Calculated properties

| Compound | Space group | Case | experiment | Method | Remark | Result |
|---|---|---|---|---|---|---|
| A15 W | - | - | volume 16.42 Å³/atom (diffraction) | vdW-DF3-opt1 | - | volume 16.0 Å³/atom |
| tetragonal ordered In$_{0.25}$Ga$_{0.75}$P$_{0.5}$Sb$_{0.5}$ | I-4m2 | - | - | GGA-PBEsol | - | formation energy -0.14 eV/atom |
| monoclinic ordered Hf$_{0.25}$Zr$_{0.25}$Ti$_{0.5}$NiSi | Cm | - | - | GGA-PBEsol | - | volume 14.3 Å³/atom |
| rhombohedral Al1 La1 O6 P2 | R-3m | external pressure of 10 GPa | - | GGA-PBEsol | - | theoretical smallest direct gap 3.131 eV |
| 15R-ZnS | - | under uniaxial strain of -1.5% in the [0001] direction | unstrained ZnS (15-layer polytype, R3m): volume 19.85 Å³/atom (diffraction) | PET-OMat-S (machine-learned potential) | - | volume 20.1 Å³/atom |
| rhombohedral Ca1 H4 Ti1 | R-3m | - | - | r²SCAN | - | volume 9.4 Å³/atom |
| orthorhombic Ir2 Mg4 Sr1 Y1 | Amm2 | - | - | mBEEF | doubtful: it includes the strain energy of another functional's geometry | formation energy -0.36 eV/atom |
| tetragonal Au2 Mn1 | I4/mmm | - | - | MACE-MPA-0 (machine-learned potential) | - | formation energy -0.14 eV/atom |
| NiPtIr6 | P4/nmm | - | - | SevenNet-0 (machine-learned potential) | - | elastic constant C44 86.16 GPa; Poisson's ratio (Hill average) 0.401; longitudinal speed of sound in a polycrystal 4.393 km/s; transverse speed of sound in a polycrystal 1.786 km/s; elastic Debye temperature 248.1 K |
| monoclinic C4 Ge3 Pb1 | Pm | - | - | GGA-PBEsol | - | density of states within about 0.2 eV of the Fermi level 0.260 states/eV per atom |
| Ga2IBr | C2/m | - | - | PET-MAD-S 1.6+D3(BJ) (machine-learned potential) | - | lowest optical phonon at the zone centre (negative if imaginary) 15.42 cm⁻¹ |
| orthorhombic Al2 As2 N1 Sb1 | Imm2 | - | - | r²SCAN | - | density 4.607 g/cm³; mean distance to the nearest neighbour 2.256 Å; lattice constant a 3.621 Å; lattice constant b 4.148 Å; lattice constant c 16.30 Å; mean distance from the Al site to its first shell of neighbours 2.289 Å |